Calculated properties

Formula	Space group	System	Functional	Remark	Volume per atom [Å^3/atom]	lab value
WRe3S4Te4	P3m1	-	rVV10	-	21.9	-
silver copper sulfide AgCuS	Cmcm, #63	-2.4% biaxial strain in the (010) plane	LDA	doubtful: it relaxed to a cell whose proportions differ from the given one's by over 8%	15.9	unstrained AgCuS (Cmcm): volume 18.00 Å³/atom (diffraction)